First-principles data

compound	symmetry	theory	calculated direct band gap [eV]	experimental value
PdNa2C2	No. 164	r2SCAN+rVV10	1.05	smallest direct gap 2.09 eV (powder, diffuse reflectance)